Simulation summary

Within r2SCAN, Ga₂Te₅ (#87) (under biaxial strain of -2.4% in the (001) plane) is found to have an average volume per atom of 31.4 Å³/atom.
When VO2 (P42/mnm) at ambient pressure is measured, the volume is 9.77 Å³/atom (diffraction). rutile VO₂ (#136) (at 5 gigapascals) was studied in HSE06, where its average volume per atom equals 9.5 Å³/atom.
Within AM05, RbK₃Na₄S₄ (#107) is found to have an average volume per atom of 26.6 Å³/atom.
CrRh (#51) (at 2 gigapascals) was studied in r2SCAN+rVV10, where its average volume per atom equals 12.4 Å³/atom.